Computed values

Crystal  Symmetry  Case  expt.  Functional  Remark  Result
MgCr2O4  Fd-3m  on the lattice of MgTi2O4  unstrained MgCr2O4 (Fd-3m): ordered moment 2.63 μB (for Cr, 4.2 K)  HSE06  -  largest spin moment on one atom 2.502 μB
CoNiBr4  -  sheet  -  HSE03  -  largest spin moment on one atom 2.615 μB
orthorhombic Ni6Ga6Sb  Immm, orthorhombic  -  -  PBE  -  largest spin moment on one atom 0.000 μB
tetragonal Rb2Ni4Zn2O7  P42/mnm, tetragonal  -  -  PBE+U  -  largest spin moment on one atom 1.760 μB
V2Cr2O5F7  C2  -  -  r2SCAN  -  largest spin moment on one atom 2.590 μB
orthorhombic cupric selenate  Cmcm, orthorhombic  -1.5% strain applied along the [100] axis  CuSeO4 (Pnma): ordered moment 0.9 μB (for Cu, give or take 0.1, at 7.2 K, by neutron diffraction, on a powder)  PBEsol  -  largest spin moment on one atom 0.636 μB; energy relative to the unstrained cell 1.181 meV/atom; uniaxial stress, positive in tension -2.032 GPa
trigonal NiAgCu2  P-3m1, trigonal  -  -  PBEsol  doubtful  largest spin moment on one atom 0.189 μB; Drude plasma energy (mean over directions) 6.308 eV; Drude plasma energy (in the basal plane) 6.529 eV; Drude plasma energy (along c) 5.841 eV
tetragonal CsK3Mn2F12  P-4m2, tetragonal  -  -  PBE+U  -  largest spin moment on one atom 2.970 μB
triclinic Sr2Fe2Zn5F18  P-1, triclinic  -  -  PBE+U  -  largest spin moment on one atom 3.780 μB
rhombohedral Pd14Ni6Bi7  R-3, rhombohedral  -  -  PBE  -  largest spin moment on one atom 0.000 μB
orthorhombic RbSrMnO3  Cmce, orthorhombic  -  -  PBE+U  -  largest spin moment on one atom 3.820 μB
triclinic Mn2FeP12  P-1, triclinic  -  -  PBE  -  largest spin moment on one atom 0.730 μB
CoNiO4  -  freestanding sheet, uniaxial strain εxx = +2%, x ∥ shortest lattice vector  -  r2SCAN  -  largest spin moment on one atom 0.896 μB; energy relative to the unstrained cell 3.799 meV/atom; uniaxial stress, positive in tension 2.680 N/m
TmMg  Pm-3m  -  -  PBE  -  largest spin moment on one atom 1.288 μB
tetragonal Ni9HgTl2  I4mm, tetragonal  -  -  PBE  -  largest spin moment on one atom 0.330 μB
monoclinic KFeSe2  C2/c, monoclinic  +2% biaxial (001) strain at constant perpendicular cell length  unstrained KFeSe2 (C2/c): ordered moment 3 μB (powder, for Fe, neutron diffraction)  r2SCAN  -  largest spin moment on one atom 3.357 μB; energy relative to the unstrained cell 2.632 meV/atom; mean in-plane stress, positive in tension 0.689 GPa